compound; symmetry; measured; method; result
bcc molybdenum; -; a = 3.147 Å (body-centred cubic); LAK; lattice constant a 3.192 angstrom
YNiSi3; Cmmm; Debye temperature 466 K (orthorhombic Cmmm, single crystal, calorimetric, thermal relaxation calorimetry); PBE0; θD 590 K